Calculated properties

Compound; Symmetry; System; Functional; Remark; Result; experiment
Hf2Al; I4/mcm; -; OFR2; -; density of states N(E) averaged over approximately E_F ± 0.2 eV 1.011 states/eV per atom; -
ScGa3Al4N8; P3m1; -; HSE06; -; calculated direct gap E_g,dir 4.297 eV; -
TaPd6Al; P4/mmm; -; PET-OMat-S (machine-learned potential); -; minimum optical phonon frequency ω_min at the Γ point (imaginary modes negative) 99.38 cm^-1; -
NiZrO3; R-3; -; HSE06; without LO-TO splitting; highest phonon wavenumber at q = 0 (without LO–TO splitting) 673 cm^-1; -
Li5AgH4At2; C222; -; optB86b-vdW; -; V/N 15.7 Å3/atom; -
YAlSn; P-6m2; using the LaAlSn cell parameters; PBEsol; without LO-TO splitting; highest phonon wavenumber at q = 0 (without LO–TO splitting) 303 cm^-1; -
MnFe2Co3; P4/mmm; biaxially strained by -1.2% in the (110) plane; MACE-MPA-0 (machine-learned potential); -; minimum optical phonon frequency ω_min at the Γ point (imaginary modes negative) 142.7 cm^-1; -
AlP (aluminum phosphide); P42/mnm; -; PET-MAD-S 1.6 (machine-learned potential); -; "mean κ_lat (T = 300 K) 56.32 W/(m K); basal-plane (⊥ c) lattice thermal conductivity at room temperature 48.06 W/(m K); κ_L,c(300 K) 72.83 W/(m K); κ_l,avg (300 K, no isotope scattering) 56.32 W/(m K)"; "AlP (F-43m): thermal conductivity 0.9 W/(cm K), or 90 W/(m K) (300 K); AlP (zincblende, F-43m): thermal conductivity 90 W/(m K) (298 K)"
β-cristobalite-type germanium dioxide; I-42d; biaxially strained by +2% in the (001) plane; PBEsol+D3; -; calculated E_g 3.59 eV; unstrained GeO2 (amorphous): optical gap 5.6 eV (absorption edge, fused glass)
LaHfNbO6; P-31c; biaxially strained by -0.5% in the (0001) plane; PBEsol; -; calculated E_g 3.81 eV; -
SrAuO2; C2/m; -; PBEsol; -; "average high-frequency dielectric constant 6.487; static refractive index n(0) averaged over directions 2.547"; -
SnPb2SiO8; P2/m; -; HSE06; -; "volumetric mass density 8.118 g/cm^3; mean nearest-neighbour (NN) spacing 1.959 Å; lattice parameter a 4.701 Å; b-axis length 3.160 Å; unit-cell edge length c 9.491 Å; lattice angle β of the conventional cell 91.25 °"; -
WSnS2Te2; C2; -; PBEsol; -; harmonic mean of the directional hole effective masses 0.310 mₑ; -
K2TiRuF6; Fm-3m; -; SevenNet-0 (machine-learned potential); -; minimum optical phonon frequency ω_min at the Γ point (imaginary modes negative) -83.63 cm^-1; -
Pt2Cu2InSn; I4mm; -; PBEsol; without LO-TO splitting; highest phonon wavenumber at q = 0 (without LO–TO splitting) 211 cm^-1; -
antiperovskite Mn3PtN; Pm-3m; -; SevenNet-0 (machine-learned potential); "not the ground state; without LO-TO splitting"; highest phonon wavenumber at q = 0 (without LO–TO splitting) 391 cm^-1; -
Ca2Ti2SnSiO10; C2; biaxially strained by +1.5% in the (010) plane; DSH; -; calculated E_g 5.77 eV; -
MgY2Zn; P4/mmm; -; MACE-MPA-0 (machine-learned potential); -; formation energy per atom -0.24 eV/atom; -
RbNaZn2Bi2; P-3m1; -; PBEsol; -; bulk modulus 24 GPa; -
Rb2CaThO4; P2/m; -; MACE-MPA-0 (machine-learned potential); -; "isotropic shear modulus μ (Hill approximation) 37.70 GPa; aggregate Young's modulus Y (VRH) 94.96 GPa; Poisson's ratio (Voigt–Reuss–Hill average) 0.259; polycrystalline longitudinal elastic wave velocity v_l 4.578 km/s; isotropic aggregate V_S 2.610 km/s; Debye temperature from elastic constants 323.5 K"; -
HgP2; P63/mmc; -; WC; -; calculated E_g 0.00 eV; -
RaSrBr4; R-3m; -; LDA; -; harmonic mean of the directional hole effective masses 1.037 mₑ; -
Si3GeO8; P1; -; r2SCAN; -; "highest Γ-point phonon frequency of the simulation cell 1175 cm^-1; mixing enthalpy with respect to Ama2 GeO2 and Ama2 SiO2 6.366 meV/atom"; -
rhombohedral perovskite lanthanum aluminate; -; -; r2SCAN; -; ε(0) 26.8; static permittivity 24 (pseudocubic)
Sr5Se4Te; Immm; using the Ba5Se4Te cell parameters; r2SCAN; -; calculated E_g 2.69 eV; -
Cs3RbAu2HCl; Pm; -; HISS; -; V/N 42.8 Å3/atom; -
V3In; Pm-3n; -; r2SCAN; -; density of states N(E) averaged over approximately E_F ± 0.2 eV 1.810 states/eV per atom; -
K2RuO2Cl4; I4/mmm; -; MACE-MPA-0 (machine-learned potential); -; "isotropic shear modulus μ (Hill approximation) 5.46 GPa; aggregate Young's modulus Y (VRH) 14.16 GPa; C11 17.24 GPa; C12 8.46 GPa; C13 6.63 GPa; C33 27.86 GPa"; -
ZnSe (zinc selenide); P42/mnm; -; WC; -; V/N 24.3 Å3/atom; ZnSe (F-43m): volume 22.76 Å³/atom (diffraction)
SbSe2S3F; P1; -; r2SCAN+D3(BJ); -; harmonic mean of the directional hole effective masses 0.628 mₑ; -
zinc-blende cadmium selenide; -; +1% [110] uniaxial strain; MACE-MPA-0+D3(BJ) (machine-learned potential); -; V/N 29.0 Å3/atom; unstrained CdSe (P63mc): volume 28.05 Å³/atom (diffraction)
BaCaZnAu2; I-4m2; -; r2SCAN; -; "volumetric mass density 8.015 g/cm^3; mean nearest-neighbour (NN) spacing 3.020 Å; lattice parameter a 4.445 Å; unit-cell edge length c 13.35 Å; mean bond length between the Zn site and its 8 nearest neighbours 3.029 Å"; -